Calculated properties

compound; space group; case; method; remark; result; measured
PtNi3GeSi3; Pm, monoclinic; -; PBE; -; "unit-cell edge length a 5.341 Å; lattice parameter b 3.447 Å; c lattice constant 5.836 Å; density 8.161 g/cm^3; average nearest-neighbor distance ⟨dNN⟩ 2.342 Å; conventional unit cell angle β 90.33 °"; -
TiW2Ta2; Cm, monoclinic; -3.6% uniaxial strain along [001], other dimensions held; PET-OMat-S (machine-learned potential); -; "energy relative to the unstrained structure 20.06 meV atom⁻¹; uniaxial stress σ (positive in tension) -11.03 GPa"; -
AsSe; Fm-3m; -; LDA; -; E_f 0.05 eV atom⁻¹; As4Se4 (monoclinic, P21/c): formation enthalpy -154 kJ/mol (298.15 K)
La2AgGaSb4; P-4m2, tetragonal; -; LDA; -; D(E) averaged from about 0.2 eV below to about 0.2 eV above EF 0.429 states/eV per atom; -
SnSi2CGe2; Imm2; -2.4% biaxial strain in the (010) plane; PBE; -; volume per atom 18.9 Å³/atom; -
GaAl2B3As6; P3m1; -; r2SCAN; doubtful: the result may have an error that comes from the set-up or the analysis; first-shell ⟨d⟩ at the As site 2.259 Å; -
ZnTe; F-43m; +1.5% biaxial strain in the (001) plane; PBEsol; doubtful; "mean clamped-ion dielectric constant 9.139; polarization-averaged long-wavelength refractive index 3.023"; unstrained ZnTe (zincblende, F-43m): electronic permittivity 7.3, refractive index 2.8 (at 1030 nm)
MgCd2Se3; P3m1, trigonal; P3m1 order with 33% unlike pairs; HSE06; -; theoretical direct band gap 1.894 eV; -
spinel ZnCr2S4; Fd-3m; -1.5% uniaxial strain along [001]; PBE0; -; largest local spin magnetic moment μ_spin 2.828 μ_B; -
alpha-cristobalite SiO2; -; -; SevenNet-l3i5 (machine-learned potential); -; volume per atom 15.4 Å³/atom; volume 14.27 Å³/atom (296 K, diffraction)
TiWCu2; P4/mmm, tetragonal; -; MACE-MPA-0 (machine-learned potential); -; E_f 0.15 eV atom⁻¹; -
ScNbO4; Cmmm, orthorhombic; -; SevenNet-0 (machine-learned potential); -; lowest optical phonon frequency at Γ (imaginary shown as negative) -89.08 cm^-1; -
Fe2PtNi; Pmmm, orthorhombic; -; EAM (force field); -; "Hill shear modulus 42.67 GPa; VRH-averaged elastic modulus E 118.0 GPa; Poisson's ratio νH in the Hill approximation 0.382; speed of sound (longitudinal, polycrystalline) 4.177 km s⁻¹; polycrystalline shear wave velocity 1.824 km s⁻¹; θD from the mean sound velocity 269.1 K"; -
ScAlN2; P4/mmm; at 9 GPa; PBE; -; "unit-cell edge length a 3.024 Å; c lattice constant 4.294 Å; density 4.228 g/cm^3; average nearest-neighbor distance ⟨dNN⟩ 2.138 Å; minimum pair distance r_min around Al sites 2.138 Å"; -
ordered PdGe0.5Si0.5; Pm, monoclinic; -; PBE; -; first-shell ⟨d⟩ at the Pd site 2.687 Å; -
MnFe2Ni9; Cmmm, orthorhombic; +3% biaxial strain in the (100) plane, other dimensions held; PBE; -; net spin moment 1.23 μ_B/atom; -